DFT results

* YTaN2 in Pnma: PET-MAD-S 1.6 (machine-learned potential) ΔE_f -1.66 eV atom⁻¹
* potassium sodium scandium fluoride K2NaScF6 in I4/m: r²SCAN+D3(BJ) V/N 14.7 A^3/atom [experimental value: K2NaScF6 (Fm-3m): volume 15.20 Å³/atom (diffraction)]